Relaxed structures from a DFT study of interstitial Fe in LiTaO3 (R3c)

They can include metastable forms and reference structures, such as a clean host or a free molecule. Learned potentials proposed many of the starting structures, and made any amorphous part.

A periodic cell (FeLi16O48Ta16, charge +5, net moment 3 μB), relaxed in DD-RSH-CAM with forces of up to 0.19 eV/Å left:
81
Lattice="5.1374 -8.8982 0 -5.1374 -8.8982 0 -5.1374 -2.9661 -9.201" pbc="T T T"
Li -7.58 -7.614 -9.158
Li -0.006 -11.927 -9.051
Li -5.02 -11.93 -8.681
Ta -7.679 -10.5 -8.457
Ta -2.576 -10.449 -8.455
Ta -5.181 -6.015 -8.481
Ta -5.141 -14.981 -8.26
O -4.159 -19.632 -7.511
O -1.678 -15.174 -7.509
O -6.827 -15.094 -7.493
O -6.637 -11.761 -7.459
O -1.537 -11.731 -7.516
O -7.097 -8.939 -7.487
O -1.985 -8.914 -7.487
O -4.172 -7.304 -7.467
O -4.558 -4.496 -7.513
O -4.214 -16.291 -7.365
O -4.497 -13.422 -7.422
O -4.175 -10.717 -7.436
Li -5.158 -9.017 -7.101
Li -0.052 -9.118 -7.047
Li -2.525 -13.414 -6.935
Li -2.606 -4.468 -6.917
Ta -2.554 -16.435 -6.17
Ta 0.013 -11.996 -6.193
Ta -2.663 -7.469 -6.217
Ta -5.106 -11.921 -6.071
O -3.164 -14.9 -5.151
O -1.018 -13.221 -5.173
O -5.769 -10.399 -5.153
O -0.598 -10.42 -5.234
O -3.572 -8.79 -5.156
O -6.065 -7.678 -5.175
O -0.973 -7.693 -5.191
O -3.19 -5.969 -5.168
O -3.502 -3.3 -5.223
O -3.533 -17.726 -5.121
O -6.117 -13.234 -5.127
O -3.495 -12.145 -5.114
Li -7.715 -10.534 -4.855
Li -2.516 -10.485 -4.848
Li -5.133 -5.926 -4.671
Li -0.005 -5.989 -4.513
Ta -0.082 -8.917 -4.072
Ta -5.133 -8.904 -3.984
Ta -2.599 -13.513 -3.902
Ta -2.506 -4.537 -3.905
O -1.642 -17.98 -2.876
O -4.191 -13.699 -2.89
O 0.91 -13.562 -2.914
O -4.238 -10.281 -2.883
O -1.605 -9.236 -2.873
O -4.49 -7.43 -2.877
O -1.563 -5.801 -2.867
O -2.05 -2.956 -2.883
O -1.523 -14.653 -2.827
O -1.866 -11.905 -2.825
O 0.559 -7.543 -2.848
O 0.822 -10.37 -2.682
Li -2.616 -16.253 -2.32
Fe -0.049 -12.037 -2.346
Li -2.506 -7.483 -2.329
Li -0.106 -3.152 -2.282
Ta -2.799 -10.413 -1.699
Ta 2.683 -10.292 -1.699
Ta 0.068 -15.019 -1.575
Ta 0.007 -6.022 -1.55
Li -0.044 -8.891 -1.525
O -0.408 -13.148 -0.724
O -3.592 -11.735 -0.592
O 1.86 -8.95 -0.577
O -3.158 -8.949 -0.591
O -0.942 -7.382 -0.576
O -3.469 -6.246 -0.581
O 1.64 -6.247 -0.601
O -0.605 -4.491 -0.597
O -0.995 -1.787 -0.589
O -0.991 -16.144 -0.548
O -0.89 -10.5 -0.527
O 1.608 -11.759 -0.449
Li 2.506 -4.514 -0.133

A periodic cell (FeLi16O48Ta16, charge +4, net moment 2 μB), relaxed in DD-RSH-CAM with forces of up to 0.12 eV/Å left:
81
Lattice="5.1374 -8.8982 0 -5.1374 -8.8982 0 -5.1374 -2.9661 -9.201" pbc="T T T"
Li -5.116 -11.9 -9.199
Ta -7.635 -10.335 -8.535
Ta -2.638 -10.325 -8.532
Ta -5.145 -6.006 -8.537
Ta -5.139 -14.82 -8.369
O -4.227 -19.404 -7.543
O -1.569 -15.033 -7.485
O -1.619 -11.733 -7.543
O -6.734 -11.621 -7.483
O -4.215 -10.608 -7.515
O -1.968 -8.897 -7.49
O -7.085 -8.822 -7.516
O -4.108 -7.228 -7.513
O -4.427 -4.417 -7.543
O -4.099 -16.088 -7.437
O -6.757 -15.08 -7.441
O -4.553 -13.282 -7.443
Li -5.152 -17.676 -6.984
Li -7.606 -13.379 -6.985
Li -2.653 -13.404 -6.993
Li -5.137 -8.889 -6.858
Ta 0.003 -11.856 -6.621
Ta -2.519 -16.348 -6.174
Ta -5.129 -11.792 -6.172
Ta -2.63 -7.427 -6.173
O -3.563 -17.581 -5.164
O -3.101 -14.727 -5.219
O -6.23 -13.105 -5.216
O -3.538 -12.074 -5.156
O -5.755 -10.302 -5.196
O -3.596 -8.715 -5.193
O -0.939 -7.724 -5.215
O -6.056 -7.636 -5.19
O -3.175 -5.898 -5.169
O -0.865 -13.028 -5.093
O -0.589 -10.514 -5.088
O -3.686 -3.11 -5.092
Li -5.137 -14.819 -4.81
Li -2.624 -10.358 -4.593
Li -7.667 -10.331 -4.593
Li -5.119 -5.972 -4.597
Fe -0.003 -11.85 -3.972
Ta -2.635 -13.394 -3.889
Ta -5.139 -8.885 -3.86
Ta -0.016 -8.801 -3.886
Ta -2.491 -4.466 -3.887
O 0.816 -13.307 -2.996
O -1.667 -11.828 -2.997
O 0.853 -10.418 -2.99
O -1.639 -18.058 -2.901
O -1.579 -14.61 -2.886
O -4.2 -13.539 -2.878
O -4.078 -10.166 -2.899
O -1.6 -9.103 -2.889
O 0.643 -7.369 -2.881
O -4.552 -7.322 -2.906
O -1.578 -5.747 -2.878
O -1.957 -2.935 -2.897
Li -2.537 -16.349 -2.317
Li -5.111 -11.803 -2.329
Li -2.624 -7.405 -2.321
Li 0.011 -11.85 -1.721
Ta -0.046 -14.81 -1.56
Ta 2.581 -10.416 -1.559
Ta -2.534 -10.34 -1.56
Ta 0 -5.923 -1.588
O -3.568 -11.669 -0.658
O 1.947 -8.85 -0.662
O -3.511 -6.139 -0.655
O -1.023 -16.101 -0.618
O -3.162 -8.844 -0.614
O -0.993 -7.217 -0.596
O 1.617 -6.131 -0.593
O -0.626 -4.411 -0.598
O -0.949 -1.716 -0.612
O -0.587 -13.289 -0.547
O 1.546 -11.647 -0.544
O -0.95 -10.619 -0.542
Li -5.136 -8.888 -0.524
Li -2.535 -13.297 -0.003
Li 2.519 -13.33 -0.002

A periodic cell (FeLi16O48Ta16, charge +4, net moment 4 μB), relaxed in DD-RSH-CAM with forces of up to 0.22 eV/Å left:
81
Lattice="5.1374 -8.8982 0 -5.1374 -8.8982 0 -5.1374 -2.9661 -9.201" pbc="T T T"
Li -2.613 -16.298 -9.196
Ta -2.663 -10.296 -8.551
Ta -7.667 -10.355 -8.524
Ta -5.151 -5.981 -8.53
Ta -5.131 -14.831 -8.337
O -4.243 -19.437 -7.564
O -1.689 -11.758 -7.595
O -1.591 -15.048 -7.5
O -6.743 -11.638 -7.476
O -4.23 -10.602 -7.519
O -1.972 -8.897 -7.485
O -7.093 -8.836 -7.511
O -4.112 -7.215 -7.503
O -4.459 -4.412 -7.524
O -4.116 -16.113 -7.419
O -6.771 -15.072 -7.446
O -4.552 -13.292 -7.42
Li -5.156 -17.719 -6.951
Li -7.626 -13.392 -7.042
Li -2.667 -13.44 -6.98
Li -5.141 -8.882 -6.855
Ta -0.124 -11.845 -6.635
Ta -2.504 -16.36 -6.18
Ta -5.139 -11.782 -6.173
Ta -2.635 -7.416 -6.174
O -3.124 -14.741 -5.231
O -6.236 -13.1 -5.206
O -0.904 -13.032 -5.176
O -3.546 -12.064 -5.155
O -0.534 -10.456 -5.184
O -5.756 -10.293 -5.194
O -3.587 -8.715 -5.189
O -0.934 -7.686 -5.214
O -6.044 -7.628 -5.193
O -3.173 -5.891 -5.16
O -3.565 -3.082 -5.157
O -3.539 -17.575 -5.148
Li -5.114 -14.831 -4.837
Li -2.607 -10.346 -4.617
Li -5.126 -5.951 -4.646
Li -2.487 -19.163 -4.538
Ta -2.653 -13.408 -3.91
Fe -0.045 -11.836 -3.88
Ta -5.123 -8.88 -3.857
Ta -0.007 -8.783 -3.906
Ta -2.452 -4.505 -3.845
O 0.872 -13.338 -2.991
O 0.909 -10.365 -2.964
O -1.625 -18.059 -2.9
O -1.557 -14.594 -2.909
O -4.21 -13.557 -2.896
O -1.739 -11.834 -2.948
O -4.083 -10.164 -2.891
O -1.583 -9.135 -2.91
O 0.651 -7.369 -2.877
O -4.54 -7.331 -2.891
O -1.568 -5.8 -2.862
O -1.952 -2.956 -2.874
Li -2.527 -16.355 -2.349
Li -5.104 -11.806 -2.319
Li -2.62 -7.45 -2.3
Ta -0.039 -14.815 -1.557
Li 0.023 -11.844 -1.617
Ta -2.529 -10.364 -1.565
Ta 2.569 -10.4 -1.554
Ta -0.005 -5.934 -1.57
O 1.933 -8.831 -0.675
O -1.028 -16.098 -0.623
O -3.573 -11.661 -0.641
Li -5.125 -8.89 -0.586
O -3.147 -8.838 -0.636
O -0.988 -7.215 -0.577
O -3.51 -6.137 -0.647
O 1.634 -6.1 -0.6
O -0.613 -4.409 -0.602
O -0.95 -1.708 -0.609
O -0.573 -13.285 -0.548
O 1.547 -11.637 -0.521
O -0.947 -10.627 -0.532
Li -2.526 -13.265 -0.004
Li 0.014 -8.946 -0.012

A periodic cell (FeLi16O48Ta16, charge +1, net moment 3 μB), relaxed in DD-RSH-CAM with forces of up to 0.12 eV/Å left:
81
Lattice="5.1374 -8.8982 0 -5.1374 -8.8982 0 -5.1374 -2.9661 -9.201" pbc="T T T"
Li -7.724 -7.498 -9.187
Li -2.558 -7.512 -9.18
Li -5.101 -3.03 -9.186
Li -5.14 -11.958 -8.672
Ta -7.721 -10.507 -8.484
Ta -2.594 -10.465 -8.455
Ta -5.125 -6.014 -8.493
Ta -5.154 -14.846 -8.431
O -4.194 -19.585 -7.483
O -4.116 -16.18 -7.522
O -6.774 -15.126 -7.501
O -1.618 -15.126 -7.518
O -1.566 -11.753 -7.509
O -4.197 -10.7 -7.453
O -7.075 -8.914 -7.524
O -1.973 -8.928 -7.513
O -4.134 -7.304 -7.488
O -4.519 -4.484 -7.511
O -4.512 -13.367 -7.426
O -6.673 -11.734 -7.438
Li -5.137 -17.86 -7.088
Li -2.568 -13.426 -6.887
Li -5.162 -8.992 -6.89
Li -2.562 -4.515 -6.884
Ta -2.533 -16.404 -6.24
Ta 0.004 -11.977 -6.194
Ta -2.617 -7.488 -6.184
Ta -5.143 -11.931 -6.065
O -3.566 -17.698 -5.229
O -3.183 -14.879 -5.223
O -1.014 -13.258 -5.219
O -3.518 -12.165 -5.151
O -5.772 -10.401 -5.153
O -0.641 -10.434 -5.218
O -3.58 -8.777 -5.184
O -6.079 -7.713 -5.21
O -0.944 -7.688 -5.227
O -3.179 -5.963 -5.197
O -3.528 -3.28 -5.193
O -6.151 -13.243 -5.148
Li -2.588 -10.495 -4.557
Li -5.135 -6.018 -4.581
Li 0.004 -5.997 -4.583
Li -2.569 -1.573 -4.595
Ta -0.013 -8.959 -4.061
Ta -2.57 -13.507 -3.905
Ta -5.146 -8.955 -3.858
Ta -2.575 -4.534 -3.856
O -1.944 -11.937 -2.968
O -1.646 -18.069 -2.876
O -1.551 -14.745 -2.886
O -4.195 -13.702 -2.911
O 0.921 -13.641 -2.899
O -4.164 -10.227 -2.888
O 0.975 -10.213 -2.876
O -1.557 -9.224 -2.878
O 0.565 -7.509 -2.872
O -4.513 -7.42 -2.892
O -1.583 -5.812 -2.864
O -1.981 -2.977 -2.906
Li -2.57 -7.52 -2.277
Li 2.544 -7.477 -2.3
Li 0.016 -3.06 -2.314
Fe -0.098 -11.919 -2.179
Ta -2.592 -10.482 -1.605
Ta 2.607 -10.435 -1.577
Ta 0.002 -6.008 -1.565
Ta 0.004 -14.951 -1.545
Li -0.011 -8.942 -1.531
O 1.54 -11.749 -0.652
O -1.016 -16.212 -0.578
O -0.612 -13.358 -0.618
O -3.567 -11.782 -0.586
O -3.156 -8.874 -0.559
O 1.859 -8.938 -0.598
O -0.942 -7.373 -0.592
O -3.51 -6.224 -0.582
O 1.627 -6.244 -0.595
O -0.614 -4.48 -0.607
O -0.943 -1.769 -0.588
O -0.826 -10.58 -0.53

A periodic cell (FeLi16O48Ta16, charge -1, net moment 1 μB), relaxed in DD-RSH-CAM with forces of up to 0.12 eV/Å left:
81
Lattice="5.1374 -8.8982 0 -5.1374 -8.8982 0 -5.1374 -2.9661 -9.201" pbc="T T T"
Li -5.176 -11.836 -9.169
Li -0.032 -11.823 -9.045
Ta -5.152 -5.953 -8.596
Ta -2.58 -10.41 -8.453
Ta -5.138 -14.791 -8.431
Ta -7.734 -10.388 -8.439
O -4.187 -19.529 -7.483
O -4.125 -16.113 -7.487
O -6.756 -15.038 -7.494
O -4.489 -13.287 -7.481
O -6.666 -11.707 -7.536
O -1.543 -11.636 -7.496
O -4.211 -10.596 -7.487
O -1.954 -8.839 -7.516
O -1.592 -15.084 -7.433
O -7.11 -8.877 -7.447
O -4.166 -7.227 -7.449
O -4.573 -4.55 -7.41
Li -2.496 -13.303 -6.942
Li -0.02 -8.984 -6.877
Li -5.17 -8.907 -6.898
Li -2.571 -4.466 -6.878
Ta -2.612 -16.312 -6.163
Ta -5.193 -11.829 -6.161
Ta -2.547 -7.446 -6.191
Ta 0.094 -11.93 -6.099
Li -5.05 -6.154 -6.029
O -1.319 -13.154 -5.341
O -3.138 -5.881 -5.281
O -3.242 -3.045 -5.327
O -3.582 -17.618 -5.172
O -6.095 -13.183 -5.203
O -5.76 -10.287 -5.207
O -3.575 -8.677 -5.159
O -6.082 -7.605 -5.211
O -0.937 -7.649 -5.193
O -3.277 -14.841 -5.121
O -3.615 -12.012 -5.113
O -0.634 -10.336 -5.099
Li -7.649 -10.334 -4.601
Li -2.561 -10.399 -4.54
Li -0.104 -5.976 -4.512
Fe -0.08 -13.712 -4.035
Ta -2.725 -13.319 -3.901
Ta -0.035 -8.947 -3.906
Ta -5.146 -8.821 -3.852
Ta -2.573 -4.385 -3.938
O -1.64 -17.972 -2.9
O -4.296 -13.531 -2.859
O -2.031 -11.797 -2.905
O -4.165 -10.145 -2.874
O -1.652 -9.103 -2.857
O 0.593 -7.375 -2.876
O -1.559 -5.76 -2.941
O -1.941 -2.851 -2.908
O -1.57 -14.528 -2.827
O 0.993 -10.183 -2.85
O -4.533 -7.345 -2.84
O 1.14 -13.551 -2.596
Li -5.183 -11.836 -2.396
Li -2.562 -7.36 -2.282
Li 2.495 -7.392 -2.222
Li -0.05 -11.716 -2.073
Ta -2.591 -10.353 -1.584
Ta 2.554 -10.372 -1.596
Ta -0.043 -5.977 -1.608
Ta -0.017 -14.825 -1.492
O -1.024 -16.128 -0.552
O -3.584 -11.695 -0.594
O 1.554 -11.632 -0.573
O -0.949 -10.624 -0.61
O -3.215 -8.891 -0.551
O 1.956 -8.838 -0.599
O -1.051 -7.239 -0.6
O 1.597 -6.16 -0.612
O -0.681 -4.438 -0.57
O -0.954 -1.695 -0.582
O -0.615 -13.288 -0.544
O -3.527 -6.191 -0.51
Li -2.56 -13.387 -0.032
Li 2.534 -13.373 -0.027

A periodic cell (FeLi16O48Ta16, charge -2), relaxed in DD-RSH-CAM with forces of up to 0.11 eV/Å left:
81
Lattice="5.1374 -8.8982 0 -5.1374 -8.8982 0 -5.1374 -2.9661 -9.201" pbc="T T T"
Li -5.186 -11.831 -9.165
Li -0.009 -11.814 -9.045
Ta -5.157 -5.951 -8.582
Ta -7.737 -10.403 -8.46
Ta -2.594 -10.41 -8.458
Ta -5.142 -14.793 -8.436
O -4.185 -19.531 -7.481
O -4.132 -16.132 -7.502
O -6.76 -15.04 -7.489
O -4.485 -13.297 -7.473
O -6.66 -11.714 -7.542
O -1.56 -11.633 -7.493
O -4.228 -10.581 -7.499
O -7.099 -8.894 -7.464
O -1.963 -8.841 -7.507
O -1.601 -15.091 -7.448
O -4.175 -7.223 -7.43
O -4.563 -4.545 -7.418
Li -2.504 -13.314 -6.979
Li -0.029 -9.005 -6.888
Li -5.198 -8.901 -6.906
Li -2.571 -4.462 -6.871
Ta -2.637 -16.331 -6.17
Ta -5.186 -11.824 -6.154
Ta -2.553 -7.445 -6.189
Ta 0.07 -11.933 -6.102
Li -5.105 -6.131 -5.987
O -1.32 -13.219 -5.4
O -3.122 -5.877 -5.275
O -3.243 -3.059 -5.312
O -3.587 -17.652 -5.177
O -6.073 -13.181 -5.185
O -3.579 -11.969 -5.184
O -5.77 -10.292 -5.191
O -6.08 -7.623 -5.218
O -0.937 -7.649 -5.195
O -3.281 -14.907 -5.127
O -0.645 -10.339 -5.083
O -3.573 -8.678 -5.148
Li -7.65 -10.336 -4.62
Li -2.571 -10.409 -4.53
Li -0.083 -5.97 -4.526
Fe -0.093 -13.606 -4.022
Ta -2.731 -13.322 -3.945
Ta -0.044 -8.943 -3.897
Ta -5.148 -8.809 -3.852
Ta -2.566 -4.389 -3.935
O -1.648 -17.954 -2.888
O -2.038 -11.734 -2.891
O -4.188 -10.143 -2.865
O 0.604 -7.376 -2.88
O -1.562 -5.763 -2.926
O -1.935 -2.84 -2.896
O -1.514 -14.56 -2.807
O -4.284 -13.534 -2.83
O 0.984 -10.18 -2.836
O -1.652 -9.073 -2.847
O -4.507 -7.355 -2.825
O 1.12 -13.514 -2.594
Li -5.164 -11.838 -2.42
Li 2.516 -7.368 -2.261
Li -2.555 -7.364 -2.241
Li -0.037 -11.724 -2.071
Ta -2.578 -10.383 -1.605
Ta 2.558 -10.372 -1.6
Ta -0.032 -5.963 -1.615
Ta -0.033 -14.834 -1.503
O -3.586 -11.698 -0.584
O 1.559 -11.628 -0.568
O -0.942 -10.619 -0.585
O -3.218 -8.879 -0.556
O 1.953 -8.836 -0.588
O -1.041 -7.241 -0.608
O 1.613 -6.158 -0.609
O -0.676 -4.444 -0.561
O -0.959 -1.687 -0.57
O -1.008 -16.129 -0.532
O -0.618 -13.295 -0.531
O -3.516 -6.179 -0.524
Li -2.559 -13.383 -0.058
Li 2.534 -13.395 -0.004

A periodic cell (FeLi16O48Ta16, charge +5, atomic moments summing to 2.9 μB), relaxed in r2SCAN with forces of up to 0.41 eV/Å left:
81
Lattice="5.1374 -8.8982 0 -5.1374 -8.8982 0 -5.1374 -2.9661 -9.201" pbc="T T T"
Li -5.123 -3.036 -9.068
Li -5.071 -11.956 -8.697
Ta -7.67 -10.487 -8.453
Ta -5.164 -6.022 -8.472
Ta -2.586 -10.445 -8.45
Ta -5.142 -14.906 -8.293
O -4.177 -19.606 -7.52
O -4.182 -16.273 -7.465
O -6.826 -15.064 -7.495
O -1.686 -15.136 -7.52
O -1.556 -11.769 -7.528
O -7.052 -8.929 -7.496
O -1.97 -8.905 -7.494
O -4.174 -7.331 -7.475
O -4.515 -4.487 -7.52
O -4.47 -13.383 -7.422
O -6.653 -11.768 -7.44
O -4.192 -10.691 -7.415
Li -0.041 -9.071 -7.066
Li -5.143 -9.003 -7.019
Li -2.522 -13.415 -6.928
Li -2.6 -4.463 -6.901
Ta -2.541 -16.439 -6.196
Ta 0.008 -11.983 -6.188
Ta -2.672 -7.452 -6.2
Ta -5.096 -11.901 -6.053
O -0.664 -10.393 -5.284
O -3.543 -17.746 -5.17
O -3.196 -14.886 -5.172
O -1.012 -13.272 -5.213
O -3.573 -8.787 -5.158
O -6.067 -7.692 -5.177
O -0.95 -7.63 -5.218
O -3.491 -3.259 -5.216
O -6.127 -13.25 -5.116
O -3.475 -12.11 -5.075
O -5.787 -10.393 -5.134
O -3.248 -5.946 -5.149
Li -7.71 -10.503 -4.764
Li -2.545 -10.436 -4.758
Li -5.158 -5.974 -4.636
Li 0.002 -5.979 -4.51
Ta -0.096 -8.911 -4.114
Ta -2.555 -13.541 -3.922
Ta -5.141 -8.936 -3.915
Ta -2.519 -4.49 -3.903
O -1.669 -18.028 -2.874
O -1.525 -14.75 -2.884
O -4.17 -13.678 -2.885
O -4.137 -10.308 -2.901
O -1.599 -9.216 -2.898
O 0.584 -7.55 -2.874
O -4.462 -7.387 -2.915
O -1.603 -5.808 -2.863
O -1.965 -2.957 -2.886
O 0.813 -13.338 -2.808
O -1.625 -11.949 -2.796
O 0.803 -10.483 -2.794
Li -2.524 -7.486 -2.314
Li 2.512 -7.429 -2.306
Li -0.026 -3.12 -2.28
Fe 0.01 -11.915 -1.953
Ta 0.03 -15.01 -1.571
Ta -2.685 -10.438 -1.624
Ta 2.662 -10.368 -1.613
Ta 0.001 -6.016 -1.558
Li -0.053 -8.942 -1.549
O -0.605 -13.248 -0.701
O 1.433 -11.797 -0.712
O -0.814 -10.695 -0.712
O -0.987 -16.201 -0.559
O -3.574 -11.785 -0.61
O -3.164 -8.963 -0.582
O 1.807 -8.952 -0.599
O -0.942 -7.417 -0.593
O -3.479 -6.225 -0.593
O 1.644 -6.235 -0.599
O -0.638 -4.48 -0.607
O -0.962 -1.76 -0.569
Li 2.527 -4.527 -0.073
Li -2.538 -4.563 -0.015
